Simulation summary

ordered Cs1.5Rb0.5CuAs [Pm, no. 6], barium atom occupying a rubidium lattice site (Ba_Rb), 1 in 4 by mTASK -> maximum local spin moment 0.063 μB
Ca4IrO6 [R-3c, no. 167] by optB88-vdW -> maximum local spin moment 0.542 μB; vs expt.: ordered moment 0.42 μB (for Ir, taking the moments' arrangement from a calculation, at 4 K, by neutron diffraction, on a powder)